DFT results

When ordered Mg0.2Zn0.8O (Cmc21, #36) is calculated with HSE, the theoretical E_gap is 2.99 eV. Experimentally, Mg0.2Zn0.8O (wurtzite, P63mc) has a band gap of 3.58 eV (film, 300 K, UV-Vis transmittance and reflectance).

When HfTi2Hg4 (I4mm, #107) is calculated with r²SCAN, the density is 13.00 g/cm^3, the formation energy ΔEcp relative to the most competing phases is 35 meV atom⁻¹, the cohesive energy Ec is 2.58 eV/atom and the D(EF) is 0.61 per eV per atom.

When Hf3TaWSi3N(10-11) (P6322, #182) is calculated with r²SCAN, the surface energy is 2.39 J/m2.

When the (0001) surface of Li7ZnP (P3m1) is calculated with RPBE, the RPBE-calculated nitrogen adsorption energy ΔE_N* is -0.62 eV.

When Sc2B2Bi (P-6m2, #187) is calculated with r²SCAN, the density is 6.83 g/cm^3, the formation energy ΔEcp relative to the most competing phases is 189 meV atom⁻¹, the cohesive energy Ec is 5.24 eV/atom and the D(EF) is 0.35 per eV per atom.

When Th9O10Te8 (I4/mmm, #139) is calculated with HSE, the theoretical E_gap is 0.94 eV.

We ran HSE on Mg3SiO (P4/mbm, #127) and found that its ΔEf is -1.04 eV/atom.

We ran r²SCAN+rVV10 on Al2GeTe2 (P21/m, #11) and found that its ΔEf is -0.36 eV/atom.

When AsSeCl (P21/c) is calculated with r²SCAN+rVV10, the incompressibility is 12 GPa.

When Ti5Ga2(107) (Imma, #74) is calculated with GGA-PBEsol, the surface energy is 1.98 J/m2.

When Li5Rh3In8 (Pm-3m, #221) is calculated with r²SCAN, the volume is 17.3 Å³/atom.

We ran r²SCAN on La4Ga2O9 cuspidine(20-1) and found that its surface energy is 1.02 J/m2.

When Ga3AsS3 (Pc, #7) is calculated with DD-r²SCANH with spin-orbit coupling, the excess of the smallest direct bandgap over the fundamental bandgap at the DD-r2SCANH level is 0.00 eV.

When sodium arsenide (P63cm, #185) is calculated with HSE, the theoretical E_gap is 0.75 eV.

When Mg3B2N4(210) (P2/c, #13) is calculated with r²SCAN, the ionization potential (IP) is 4.71 eV.

We ran r²SCAN+rVV10 on ZnH(OH) (P21, #4) and found that its ΔEf is -0.77 eV/atom.

We ran r²SCAN+rVV10 on HfTe (I41md, #109) and found that its magnetization M is 0.00 μB/atom.

When Sr6Cu7Mn4O10S6 (Cmm2, #35) (element: Cu, temperature: 600, vacancies: 0) is calculated with PET-OMat corrected by r²SCAN, by classical dynamics, the log Cu tracer diffusivity (or upper bound) in the defect-free crystal at 600 K is -5.64 log₁₀ of cm²/s and the activation energy for Cu diffusion in the perfect crystal from MD with a DFT-corrected potential is 0.21 eV.

We ran r²SCAN on RhIr3Si2(101) (P-4m2, #115) and found that its surface energy is 2.18 J/m2.

When RbGa3O5 (P212121, #19) is calculated with r²SCAN, the density is 4.64 g/cm^3, the formation energy ΔEcp relative to the most competing phases is 27 meV atom⁻¹ and the cohesive energy Ec is 4.64 eV/atom.

We ran r²SCAN+rVV10 on ordered ScTe0.5Se0.5 (R3m, #160) and found that its incompressibility is 81 GPa.

We ran r²SCAN on HfNb4C5(001) (I4/mmm, #139) and found that its adsorption energy of intact H2O (r²SCAN) is -0.64 eV.

We ran r²SCAN on Pt5Ga3(041) (Pbam, #55) and found that its E_vac − EF is 5.14 eV.

When Ba24Th7TiS56 (Amm2) is calculated with HSE, the theoretical E_gap is 2.65 eV.

When Al23SnB8N32 (P1, #1) is calculated with r²SCAN, the ΔEf is -1.26 eV/atom.

When HfSn2 (Fddd, #70) is calculated with HSE, the theoretical E_gap is 0.00 eV.

When GdZr6WO16 (I422, #97) is calculated with HSEsol, the magnetization M is 0.00 μB/atom.

When TlNbF8 (P-1, #2) is calculated with r²SCAN+rVV10, the theoretical E_gap is 3.37 eV.

When the (116) surface of Mn2Os3Si (I4/mmm) is calculated with r²SCAN, the surface energy is 2.67 J/m2.

When Zr2TiGeO8 (I-4, #82) is calculated with HSE, the theoretical Eg^dir is 5.19 eV.

When rhombohedral gallium trifluoride is calculated with r²SCAN, the electron effective mass is 0.52 m_e.

When Y4Si3 (I-43d, #220) is calculated with r²SCAN, the volume is 24.3 Å³/atom.